Calculated properties

ordered In0.25Ga0.75Te0.25Se0.75 (space group P3m1, no. 156), uniaxially strained by +1% along [11-20]; PET-OMat-S+D3(BJ) (machine-learned potential) (remark: without LO-TO splitting); highest Γ-point phonon frequency: 285 cm⁻¹
ilmenite-type MnNiO3, -2.4% equibiaxial strain in (11-20), other strain components zero; PBEsol; maximum site-projected spin moment: 2.350 μB; strain energy: 17.89 meV atom⁻¹; mean in-plane stress (negative in compression): -13.38 GPa; vs experiment: unstrained MnNiO3 (R-3): ordered moment = 2.2 μB (for Mn, neutron diffraction)
KNaNb2O6 (space group R3); SevenNet-0 (machine-learned potential); formation energy: -2.45 eV/atom
NiAgIn (space group P3m1, no. 156), +2% strain along the [1-100] axis, no transverse cell relaxation; PBEsol; DOS within ~0.2 eV of E_F: 0.502 states/eV per atom; strain energy: 3.684 meV atom⁻¹; uniaxial stress σ (positive in tension): 3.677 GPa
MnSnBi (space group Fmmm, no. 69), -0.75% (010) biaxial strain; LDA; magnetic moment per atom: 0.98 μB/atom
Sr3Zr2TiO9 (space group Cmmm, no. 65); PBE; hole eff. mass (directional harmonic avg.): 1.412 m_0
TaNbCN (space group P4/mmm, no. 123), -1.2% (001) biaxial strain; r2SCAN; theoretical bandgap: 0.00 eV
IrPt2NiSi4 (space group Pm, no. 6); revTPSS; theoretical bandgap: 0.00 eV
ordered Hf0.5Zr0.5GeO4 (space group I-4, no. 82), 10 GPa; PBE; volume per atom: 10.2 Å^3/atom
SbNbP2I2 (space group P-6m2, no. 187), lattice parameters set to SbNbP2Br2 values; LDA; DOS within ~0.2 eV of E_F: 0.483 states/eV per atom
WMoS2Se2 (space group Cm), +1.2% uniaxial strain along [001]; PBE+D3(BJ); theoretical bandgap: 0.75 eV; vs experiment: WMoS2Se2 (alloy, P63/mmc): optical gap = 1.74 eV (nanostructure, UV-Vis absorbance)
Zn2Ga2C3 (space group R3m); optB88-vdW; DOS within ~0.2 eV of E_F: 0.501 states/eV per atom
ordered Sc0.75Al0.25N (space group C2/m, no. 12), -0.8% (001) biaxial strain; PET-OMat-S (machine-learned potential); frequency of the lowest Γ-point optical mode (negative values denote imaginary frequencies): 169.9 cm⁻¹
Bi5Sb3Se12 (space group Pm, no. 6); r2SCAN; formation energy: -0.36 eV/atom
MgZrN2 (space group Ima2); PET-MAD-S 1.6 (machine-learned potential); volume per atom: 17.5 Å^3/atom
ordered Ba0.5Ca0.5HfO3 (space group I-42m, no. 121); r²SCANh; theoretical bandgap: 5.60 eV
Mn2AlC2 (space group Cmmm, no. 65), lattice parameters set to Mn2AlB2 values; r2SCAN; theoretical bandgap: 0.00 eV
SnTi2O6 (space group C2), +1% biaxial strain in the (001) plane; PBEsol; theoretical smallest direct gap: 3.676 eV
Al2BN3, nanosheet, +1% in-plane biaxial strain; PBE+D3; electron affinity (EA): 1.72 eV
PbSiCl6 (space group P312, no. 149), applied [11-20]–[0001] shear of +1.5%; PBE+D3(BJ); strain energy: 0.006 meV atom⁻¹; τ_shear: 0.004 GPa
ZrSi3O8 (space group Fmm2); rigid-ion Morse (force field); volume per atom: 21.2 Å^3/atom
Fe (space group Fm-3m); PBEsol (remark: doubtful); crystallographic density D_x: 9.422 g/cc; avg. NN distance r_NN: 2.405 Å; lattice parameter a: 3.402 Å; mean distance d_avg of the 12 nearest atoms from the Fe site: 2.405 Å; vs experiment: Fe (Fm-3m): a = 3.577 Å (nanostructure); Fe (α, Im-3m): density = 7.87 g/cm³
In3AlSb4 (space group P3m1); PBE; crystallographic density D_x: 5.112 g/cc; avg. NN distance r_NN: 2.803 Å; lattice parameter a: 4.606 Å; c: 15.18 Å; avg. 1NN shell distance (Sb site): 2.826 Å
NiAl2 (space group P-3m1, no. 164), +1% (0001) biaxial strain; MEAM (force field); volume per atom: 14.2 Å^3/atom